r²SCAN+U run on Cs2FeO4 (Pnma) finished: mean atomic volume = 21.0 Å³ per atom
HSE06 run on Rb3TaTe4 (I-43m) finished: calculated smallest direct band-gap energy Eg,dir = 2.05 eV
r2SCAN run on FeCr5S8 (C2/m) finished: maximum local magnetic moment = 3.25 Bohr magnetons, saturation magnetization = 0.59 T, abs(P(EF)) = 100 %, min(E_non-FM) − EFM = -55 meV per magnetic atom
r²SCAN+rVV10 run on MoCl4 (C2/m) finished: density ρ = 3.44 g/cm³, energy relative to the most stable decomposition products = 9 meV atom⁻¹, cohesive energy per atom = 3.41 eV per atom, Fermi-level density of states = 0.37 per eV per atom; vs observed: MoCl4 (phase not stated): density = 3.192 g/cm³, cohesive energy = 3.37 eV per atom (heats of formation)
r²SCAN+rVV10 run on TlAu3I4 (P-1) finished: density ρ = 8.00 g/cm³, cohesive energy per atom = 2.63 eV per atom
r²SCAN+U run on LiNi2O4 (Imma) finished: calculated band gap = 0.45 eV
r2SCAN run on ZrIr2Be (Fm-3m) finished: formation energy = -0.70 eV per atom
PBE run on Cs2NiF6 (Fm-3m) finished: formation energy = -2.24 eV per atom
PBE run on CoCrO4 (Cmcm) finished: calculated band gap = 0.00 eV
r²SCAN+rVV10 run on MgBeS2 (P3m1) finished: mean atomic volume = 16.7 Å³ per atom
r²SCAN+U+rVV10 run on RuWBr6 (P-31m) finished: formation energy = -0.52 eV per atom
r2SCAN run on CaZn2Si2 (I4/mmm) finished: G = 40 GPa, E = 103 GPa
LAK run on half-Heusler LiMgP (F-43m) finished: formation energy = -0.87 eV per atom
PBEsol+DMFT at 600 K, paramagnetic run on NaMnTiBr6 (P312), double counting: following, kelvin: 600 finished: paramagnetic bandgap Eg calculated with DMFT = 0.8 eV, largest screened local moment along one axis from paramagnetic DMFT = 4.8 Bohr magnetons, largest DMFT instantaneous on-site magnetic moment (z component) = 4.86 Bohr magnetons
PBE run on Sc4O (Pm-3m) finished: mean atomic volume = 18.9 Å³ per atom
r²SCAN+U run on Ac2MnFeO6 (I4/m) finished: magnetization M = 0.00 μ_B/atom
r²SCAN+rVV10 run on Be11C4N2 (P3m1) finished: magnetization M = 0.00 μ_B/atom
r²SCAN+U run on CrOF (Pmn21) finished: mean atomic volume = 10.5 Å³ per atom
PBE0 run on Pb2ZnF6 (P-3m1) finished: mean atomic volume = 13.5 Å³ per atom
r2SCAN run on LiSbS2 (C2/c) finished: density ρ = 3.71 g/cm³, energy relative to the most stable decomposition products = 15 meV atom⁻¹, cohesive energy per atom = 3.28 eV per atom
HSE06+D3 run on In2SbAs (P-4m2) finished: calculated smallest direct band-gap energy Eg,dir = 0.32 eV, density ρ = 5.84 g/cm³, energy relative to the most stable decomposition products = 24 meV atom⁻¹; vs observed: InAs0.50Sb0.50 (alloy, zinc blende, F-43m): band gap = 0.11 eV (film, 5 K, magneto-infrared transmission)
PBE run on Mn3Fe9B2P4 (P-62m) finished: mean atomic volume = 10.7 Å³ per atom
r2SCAN run on LT-Mg2NiH4 finished: formation energy = -0.30 eV per atom
r²SCAN+U run on K2CoI4 (P21) finished: formation energy = -1.13 eV per atom
HSE06 run on Ac2S3 (P-3m1) finished: calculated band gap = 3.35 eV
r2SCAN run on Mn4FeGe (C2/m) finished: formation energy = -0.08 eV per atom
r2SCAN run on K2MgSn (Cmcm) finished: mean atomic volume = 39.1 Å³ per atom
PBE run on CsFeCrO4 (P31c) finished: magnetization M = 0.43 μ_B/atom
PBEsol run on Ba3(AsO4)2 (R-3m) finished: magnetization M = 0.00 μ_B/atom
r²SCAN+U run on AcCoO3 (Imma) finished: density ρ = 9.19 g/cm³, energy relative to the most stable decomposition products = -64 meV atom⁻¹, Fermi-level density of states = 0.11 per eV per atom
r2SCAN run on Ba2Ca3AuSb3 (P63cm) finished: formation energy = -1.16 eV per atom
HSEsol run on MgAl2Te4 (I-42m) finished: magnetization M = 0.00 μ_B/atom